Simulation summary

## BaCr2O8Rb2 in #166
r²SCAN+U results
atomic volume: 17 A^3/atom

## 3R-Ni7Pr2
r²SCAN results
atomic volume: 15 A^3/atom

## L12-ordered CoPt3
r²SCAN results
atomic volume: 14 A^3/atom
experiment: volume 14.06 Å³/atom (diffraction)

## Cu2La3 in #148
r²SCAN results
atomic volume: 27 A^3/atom

## cadmium ferrite (CdFe2O4)
r²SCAN+U results
atomic volume: 12 A^3/atom

## AlNOZn in #156
r²SCAN results
atomic volume: 11 A^3/atom

## Cs2O11Ti5 in #12
r²SCANh results
atomic volume: 15 A^3/atom

## CsF2Na in #129
r²SCAN+rVV10 results
atomic volume: 19 A^3/atom

## 8H-SZn
r²SCANh results
atomic volume: 20 A^3/atom
experiment: volume 19.71 Å³/atom (8-layer polytype, diffraction)

## GaO3Sm in #62
r²SCAN+rVV10 results
atomic volume: 11 A^3/atom

## BeClH in #36
r²SCAN+rVV10 results
atomic volume: 14 A^3/atom

## SrBiO2Cl in Cmcm
r²SCAN+rVV10 results
atomic volume: 20 A^3/atom

## Ba3Ga4O9 in #2
r²SCAN0 results
atomic volume: 17 A^3/atom

## ZrNiAl-type LaPdSn
r²SCAN+rVV10 results
atomic volume: 24 A^3/atom

## Pd21Ge8 in I41/a
r²SCAN results
atomic volume: 15 A^3/atom

## BrCY in #12
rev-vdW-DF2 results
atomic volume: 21 A^3/atom

## Ag2O5Sr3 in #71
HSE06 results
atomic volume: 15 A^3/atom

## Li3Cd8 in R-3m
r²SCAN+rVV10 results
atomic volume: 19 A^3/atom

## GaInMgO4 in #160
r²SCAN results
atomic volume: 12 A^3/atom

## Cu3MgO4 in #84
r²SCAN+U results
atomic volume: 10 A^3/atom

## DyLa3 in #139
r²SCAN results
atomic volume: 36 A^3/atom

## Er2GeO5 in #14
r²SCAN results
atomic volume: 13 A^3/atom

## CrV5 in #65
r²SCAN results
atomic volume: 13 A^3/atom

## MgTe4Zn3 in #121
HSEsol results
atomic volume: 29 A^3/atom

## P8Te3 in #166
r²SCAN+D4 results
atomic volume: 21 A^3/atom

## AuSeO3 in P-1
HSE06+D3 results
atomic volume: 16 A^3/atom

## CaHgO2 in #166
r²SCAN+rVV10 results
atomic volume: 17 A^3/atom

## BiPd2Te in #187
r²SCAN+rVV10 results
atomic volume: 22 A^3/atom

## Co4Sc5Zr in #123
r²SCAN results
atomic volume: 18 A^3/atom

## Hg4STe3 in #115
r²SCAN+rVV10 results
atomic volume: 32 A^3/atom

## InZr3 in #123
r²SCAN+rVV10 results
atomic volume: 23 A^3/atom
experiment: InZr3 (Pm-3m): volume 22.18 Å³/atom (diffraction)

## LaMn4Si4Y3 in #99
r²SCAN results
atomic volume: 20 A^3/atom